Ruddlesden-Popper MoSr2O4
functional: PBE
density of states within about 0.2 eV of the Fermi level: 0.351 states/eV per atom

Bi4AlCdSr2 (space group I-4m2, #119), biaxial ε∥ = -4.5%, (001) plane
functional: PBE+D4
density of states within about 0.2 eV of the Fermi level: 0.363 states/eV per atom

NiPt (space group R-3m, #166), lattice parameters set to PtCu values
functional: SCAN
density of states within about 0.2 eV of the Fermi level: 0.371 states/eV per atom
mean Fermi velocity: 7.805 10⁵ m/s
spin polarisation near the Fermi level: -7.26 %
largest spin moment on one atom: 1.086 μB
observed: unstrained Ni0.5Pt0.5 (alloy, Fm-3m): ordered moment 0.28 μB (for Ni, magnetic diffuse neutron scattering)

TiHfN2 (space group R3m, #160)
functional: WC
density of states within about 0.2 eV of the Fermi level: 0.383 states/eV per atom
mean Fermi velocity: 4.803 10⁵ m/s

rock-salt InSb (space group Fm-3m)
functional: PW91
remark: doubtful: the k-mesh, or the interpolation on it, may be too coarse
density of states within about 0.2 eV of the Fermi level: 0.627 states/eV per atom
mean Fermi velocity: 9.963 10⁵ m/s

Ge7C (space group Amm2, #38)
functional: PBE+SOC
density of states within about 0.2 eV of the Fermi level: 0.129 states/eV per atom

bcc cesium
functional: WC
density of states within about 0.2 eV of the Fermi level: 1.287 states/eV per atom
mean Fermi velocity: 5.576 10⁵ m/s

Al5Ta3 (space group Pmmm, #47)
functional: LDA
density of states within about 0.2 eV of the Fermi level: 0.503 states/eV per atom

In2CaSi2 (space group P4mm, #99), biaxial ε∥ = +3%, (001) plane
functional: PBE
density of states within about 0.2 eV of the Fermi level: 0.221 states/eV per atom

LiSbS2 (space group Pmmm, #47), at 4 GPa
functional: r2SCAN
density of states within about 0.2 eV of the Fermi level: 0.296 states/eV per atom
mean Fermi velocity: 5.517 10⁵ m/s

NbSSe, nanosheet, in-plane εxx = εyy = -1.5%
functional: LDA
density of states within about 0.2 eV of the Fermi level: 0.871 states/eV per atom
energy relative to the unstrained cell: 6.707 meV/atom
mean in-plane stress, positive in tension: -2.220 N/m

gamma-TiCu (space group P4/nmm), at 4 GPa
functional: PBE
density of states within about 0.2 eV of the Fermi level: 0.602 states/eV per atom
mean Fermi velocity: 3.772 10⁵ m/s

CSi2 (space group P-3m1)
functional: PBEsol
density of states within about 0.2 eV of the Fermi level: 0.220 states/eV per atom

MoTiTe4 (space group P-6m2, #187), lattice parameters set to WMoTe4 values
functional: PW91
density of states within about 0.2 eV of the Fermi level: 0.383 states/eV per atom

ZnNiMn2 (space group P4/mmm, #123), -1% strain applied along the [100] axis
functional: PBEsol
density of states within about 0.2 eV of the Fermi level: 0.722 states/eV per atom
mean Fermi velocity: 3.247 10⁵ m/s
spin polarisation near the Fermi level: -45.16 %
largest spin moment on one atom: 3.328 μB
energy relative to the unstrained cell: 0.309 meV/atom
uniaxial stress, positive in tension: -0.608 GPa

VTa3 (space group P2/m, #10), biaxial ε∥ = -0.8%, (001) plane
functional: PBEsol
density of states within about 0.2 eV of the Fermi level: 1.452 states/eV per atom
energy relative to the unstrained cell: 1.636 meV/atom
mean in-plane stress, positive in tension: -2.129 GPa

L12 Au3Ni (space group Pm-3m, #221), -1.5% strain applied along the [110] axis
functional: RPBE
remark: doubtful
density of states within about 0.2 eV of the Fermi level: 0.629 states/eV per atom
mean Fermi velocity: 4.936 10⁵ m/s

molybdenum phosphide (MoP) (space group Pnma, #62)
functional: PBE
density of states within about 0.2 eV of the Fermi level: 0.527 states/eV per atom

AlRe3 (space group R-3m)
functional: optB88-vdW
density of states within about 0.2 eV of the Fermi level: 0.719 states/eV per atom
mean Fermi velocity: 4.789 10⁵ m/s

C15 CaAl2 (space group Fd-3m), at 1.5 GPa
functional: PBEsol
density of states within about 0.2 eV of the Fermi level: 0.467 states/eV per atom
melting point: 1577 K
observed: CaAl2 (Fd-3m) at ambient pressure: melting point 1352 K

MoNbS4, nanosheet
functional: PBEsol
density of states within about 0.2 eV of the Fermi level: 0.482 states/eV per atom

Pb2GeSi5 (space group Cm, #8), -1% strain applied along the [010] axis
functional: PBE
density of states within about 0.2 eV of the Fermi level: 0.089 states/eV per atom

ScTaSe2Te2 (space group P-6m2)
functional: rev-vdW-DF2
density of states within about 0.2 eV of the Fermi level: 0.958 states/eV per atom

Fe3Nb (space group Fm-3m, #225)
functional: PBE
density of states within about 0.2 eV of the Fermi level: 0.541 states/eV per atom
mean Fermi velocity: 3.314 10⁵ m/s
spin polarisation near the Fermi level: 9.23 %
largest spin moment on one atom: 2.562 μB